Simulation summary

- Pd5TlSe in P4/mmm, tetragonal, (001) surface plane: RPA, on RPBE's structures RPA adsorption energy of OH 0.73 eV, O adsorption energy (RPA) 1.86 eV, adsorption energy difference (O minus OH) in the random phase approximation 1.12 eV
- BaLaCuTe3 in Pnma, orthorhombic, NM calculation: DFT (r2SCAN) mass per unit volume 6.19 g cm⁻³, cohesive energy (E_coh) 4.31 eV per atom
- Ca3Mo2O7 in Cmc21, orthorhombic: hybrid DFT (HSE06) cell volume per atom 12.6 Å³/atom
- Hf3CoGe3 in C2/m: DFT (r2SCAN) incompressibility 154 GPa
- Zn2TeSe in R3m, (11-20) surface: r2SCAN+rVV10 ionization potential 5.53 eV
- GdBiSe3 in R3m: r2SCAN+rVV10 cell volume per atom 29.0 Å³/atom
- OsGa3 in P42/mnm, tetragonal: DFT (r2SCAN) net magnetization 0.00 μB/atom
- Au4BiP10 in R3m, rhombohedral: DFT (r2SCAN) cell volume per atom 20.5 Å³/atom
- TaPd6Ag in P4/mmm, tetragonal, (112) surface plane: DFT (r2SCAN) surface energy σ 1.65 J/m2
- SrCu2Ga3 in Cmcm, (100) surface: DFT (r2SCAN) (remark: on the SrGa side of (100), with the saddle 0.06 eV below the gas) r2SCAN activation energy for NH3 dissociation from the gas phase 0.00 eV
- HfTiZnN in Cmcm, orthorhombic: DFT (r2SCAN) net magnetization 0.00 μB/atom
- CaLuIr4 in F-43m, cubic: DFT (r2SCAN) net magnetization 0.00 μB/atom
- Ag3MnF7 in P4/mnc, tetragonal, (001) surface plane, slab: large: the study of adsorption in HSE06 (starting from r2SCAN+rVV10's structures) E_ads of CO (HSE06) -0.86 eV
- NiSn(BO3)2 in R-3, rhombohedral, (10-14) surface plane: r2SCAN+U surface energy σ 1.05 J/m2
- spinel MgGa2O4 in Fd-3m: DFT (r2SCAN) formation energy per atom -2.37 eV per atom
- W2CuAl5 in P-4m2: DFT-PBEsol cell volume per atom 14.3 Å³/atom
- delta′-strontium metasilicate in P21/c, monoclinic: hybrid DFT (HSE06) theoretical smallest valence-to-conduction band separation at the same k-point 6.53 eV
- tetraarsenic triselenide in Pnma, orthorhombic: r2SCAN+rVV10 cell volume per atom 28.3 Å³/atom
- β-MnNi, (110) surface plane: the study of adsorption in BEEF-vdW (on RPBE's structures) BEEF-vdW ensemble spread of the O* binding energy 0.24 eV
- ZrIn in P4/mmm, (100) surface: DFT (r2SCAN) surface energy σ 1.53 J/m2
- In2HfO5 in Cmcm: DFT (r2SCAN) mass per unit volume 7.09 g cm⁻³, formation energy ΔEcp relative to the most competing phases 75 meV per atom, cohesive energy (E_coh) 5.68 eV per atom
- Co12Pt17 in I-43m, cubic, (100) surface plane: DFT (r2SCAN) surface energy σ 1.87 J/m2
- CaY5Ag6 in Cmmm, orthorhombic: DFT (r2SCAN) mass per unit volume 6.55 g cm⁻³, formation energy ΔEcp relative to the most competing phases 4 meV per atom, cohesive energy (E_coh) 3.65 eV per atom, electronic density of states at the Fermi level N(EF) 0.60 per eV per atom
- LiUO2(BO3) in P21/c, monoclinic: hybrid DFT (HSE06) theoretical smallest valence-to-conduction band separation at the same k-point 3.98 eV
- Ta2VC3 in C2/m: DFT (r2SCAN) G-modulus 219 GPa, Young's modulus 527 GPa
- ε-iron monosilicide, (201) surface plane, NM calculation: DFT (r2SCAN) surface energy σ 2.73 J/m2
- MnPt6Zn5 in Cmmm, orthorhombic: DFT (r2SCAN) incompressibility 193 GPa
- beta-gallium selenide: r2SCAN+rVV10 incompressibility 32 GPa [observed: GaSe (P-6m2): bulk modulus 28.6 GPa (the Reuss average, which is a lower bound, from measured elastic constants)]
- Mg2Cu3Zn in P63/mmc, hexagonal: DFT (r2SCAN) mass per unit volume 5.86 g cm⁻³, formation energy ΔEcp relative to the most competing phases -3 meV per atom, cohesive energy (E_coh) 2.94 eV per atom, electronic density of states at the Fermi level N(EF) 0.34 per eV per atom
- Fe3PtN in Pm-3m: DFT (r2SCAN) mass per unit volume 10.99 g cm⁻³, formation energy ΔEcp relative to the most competing phases -8 meV per atom, cohesive energy (E_coh) 5.11 eV per atom, electronic density of states at the Fermi level N(EF) 0.66 per eV per atom
- Ta2AlC MAX phase in P63/mmc, hexagonal, (0001) surface plane: DFT (r2SCAN) non-dissociative NH3 adsorption energy with the r2SCAN functional -1.03 eV
- SrSn2Br6 in C2/m: rev-vdW-DF2 formation energy per atom -1.25 eV per atom